When ZrCr2 [Cmcm] is calculated with PBEsol+DMFT at 600 K with a fixed double counting, paramagnetic, the DMFT gap in the paramagnetic phase is 0.0 eV, the DMFT quasiparticle mass enhancement m*/mb is 1.43, the linear specific-heat coefficient γ (DMFT, per f.u.) is 8.9 mJ/(mol K²), the equal-time local moment from DMFT is 2.249 μB and the long-lived local magnetic moment (DMFT) is 0.44 μB.

When full-Heusler Co2MnGa (j: 0.61, double counting: fixed, bands: r2scan, kelvin: 600) is calculated with r2SCAN+DMFT at 600 K with J = 0.61 eV and a fixed double counting, paramagnetic, the DMFT gap in the paramagnetic phase is 0.0 eV. As measured, Co2MnGa (L2_1 full Heusler, Fm-3m) has a band gap of 0 eV (metallic, no gap).

We ran r2SCAN+DMFT at 600 K with a fixed double counting, paramagnetic on Hf4CoAg [P4/mmm] and found that its DMFT gap in the paramagnetic phase is 0.0 eV, its DMFT quasiparticle mass enhancement m*/mb is 1.39, its linear specific-heat coefficient γ (DMFT, per f.u.) is 13.5 mJ/(mol K²), its equal-time local moment from DMFT is 1.451 μB and its long-lived local magnetic moment (DMFT) is 0.43 μB.

When Fe9Ga [P4/mmm] (double counting: fixed, bands: pbesol, kelvin: 600) is calculated with PBEsol+DMFT at 600 K with a fixed double counting, paramagnetic, the DMFT gap in the paramagnetic phase is 0.0 eV, the maximum persistent local magnetic moment along one axis in the paramagnetic state (DMFT) is 2.10 μB and the maximum instantaneous local moment along a single axis (DMFT) is 2.50 μB.